First-principles data

Q: What does DFT-HSE06 give for CdZn₂Se₃ [No. 157] (keeping the CdZn₂S₃ lattice)?
A: The calculated minimum direct band gap is 2.502 eV.

Q: What does DFT-PBEsol give for alpha-SnS [Pnma] (at 1.5 GPa)?
A: The incompressibility is 48 GPa.
Experiment gives SnS (Pnma) a bulk modulus of 36.6 GPa (synchrotron powder XRD under pressure).

Task: estimate the DFT-r2SCAN result for RuAsS [No. 14] (keeping the RuAsSe lattice).
Answer: calculated minimum direct band gap 1.170 eV

Task: estimate the MACE-MPA-0 (machine-learned potential) result for TiS [P63/mmc] (-0.8% biaxial strain in the (10-10) plane).
Answer: atomic volume 15 Å³/atom
Measurements on unstrained TiS (P63/mmc) find a volume of 15.18 Å³/atom (diffraction).

Task: estimate the DFT-r2SCAN result for TiTa₂C₂ [No. 71].
Answer: crystallographic density Dx 11.32 g/cm^3, average nearest-neighbor distance ⟨dNN⟩ 2.155 Å, a 3.134 Å, cell parameter along the b axis 4.358 Å, lattice constant c 9.315 Å and ⟨d⟩ from the Ta site to its 4 NNs 2.165 Å

Task: estimate the WC result for SnGe [P-3m1] (at 4 GPa).
Answer: atomic volume 27 Å³/atom

Q: What does HSE03 give for InTiGa₂ [No. 123]?
A: The calculated energy gap is 0.0 eV.

Q: What does DFT-r2SCAN give for Sr₂Mg₂HfScAu₄ [No. 21] (remark: without LO-TO splitting)?
A: The maximum zone-center phonon frequency (no LO-TO splitting) is 277 cm⁻¹.

Q: What does SevenNet-0 (machine-learned potential) give for Ba₂AgAuSb₂ [No. 7] (ε_[100] = -0.5%, uniaxial)?
A: The E_strain is 0.077 meV/atom and the σ (uniaxial, tension positive) is -0.146 GPa.

Task: estimate the DFT-PBEsol result for LuMoO₄I [No. 12] (remark: without LO-TO splitting).
Answer: maximum zone-center phonon frequency (no LO-TO splitting) 935 cm⁻¹

Q: What does DFT-r2SCAN give for Mg₂Ni₃PdAl₂ [No. 107]?
A: The atomic volume is 13 Å³/atom.

Task: estimate the DFT-PBEsol result for InAl2N3 [P3m1].
Answer: atomic volume 12 Å³/atom

Q: What does HSEsol give for Ba₂Sb [No. 225] (keeping the Ba₂As lattice)?
A: The calculated energy gap is 0.0 eV.

Q: What does Tersoff (force field) give for B4 ZnO (-0.8% isotropic strain within the (101̄0) plane)?
A: The atomic volume is 12 Å³/atom.
Experiment gives unstrained ZnO (P63mc) a volume of 11.80 Å³/atom (diffraction).

Q: What does DFT-r2SCAN give for ZrSn2 [Fddd]?
A: The a is 5.676 Å, the cell parameter along the b axis is 9.662 Å, the lattice constant c is 9.969 Å, the crystallographic density Dx is 7.986 g/cm^3 and the average nearest-neighbor distance ⟨dNN⟩ is 2.975 Å.
When it is measured, a = 5.643, b = 9.574, c = 9.927 Å (C54 (TiSi2 type), powder XRD, on the paper's own axes).

Task: estimate the HSEsol result for NbGa₃ [No. 139] (ε_[001] = -0.8%, uniaxial).
Answer: atomic volume 15 Å³/atom
Experimentally, unstrained NbGa3 (I4/mmm) has a volume of 15.69 Å³/atom (diffraction).